Simulation summary

Compound & Space group & System & Theory & Remark & Highest Γ-point phonon frequency [cm⁻¹] & expt. \\
\hline
PtZnC$_{4}$N$_{4}$ & P4$_{2}$/mcm & - & r2SCAN & without LO-TO splitting & 2292 & - \\
Zn$_{4}$InGaO$_{7}$ & P6$_{3}$/mmc & ε$_{biax}$ = +2.4% in the (0001) plane, all other strains zero & PBEsol & without LO-TO splitting & 582 & - \\
rocksalt CaO & Fm$\bar{3}$m & ε$_{biax}$ = -1% in the (110) plane & rigid-ion Morse (force field) & without LO-TO splitting & 424 & unstrained CaO (Fm-3m): highest zone-centre phonon = 311 cm⁻¹ \\
4H-Ag & P6$_{3}$/mmc & ε$_{biax}$ = -1% in the (0001) plane & GFN1-xTB (tight binding) & without LO-TO splitting & 160 & - \\
Cs2SnP2 & Ibam & - & PBEsol & without LO-TO splitting & 323 & - \\
LuSc$_{3}$N$_{4}$ & P4/mmm & - & r2SCAN & without LO-TO splitting & 644 & - \\
CdAlSbS & R3m & - & r2SCAN & without LO-TO splitting & 412 & - \\
ordered Si$_{0.4}$Ge$_{0.6}$ & Imma & - & PBEsol & without LO-TO splitting & 467 & - \\
K$_{2}$H$_{6}$SiO$_{6}$ & R$\bar{3}$ & - & r2SCAN & without LO-TO splitting & 3654 & - \\
PtRuNi$_{2}$Si$_{2}$ & P4mm & - & r2SCAN & without LO-TO splitting & 437 & - \\
A15 Mo$_{3}$Sn & Pm$\bar{3}$n & ε$_{biax}$ = -2% in the (001) plane & HISS & without LO-TO splitting & 281 & - \\
Hf$_{2}$Ge & I4/mcm & +1% [110] uniaxial strain & HSE06 & without LO-TO splitting & 251 & - \\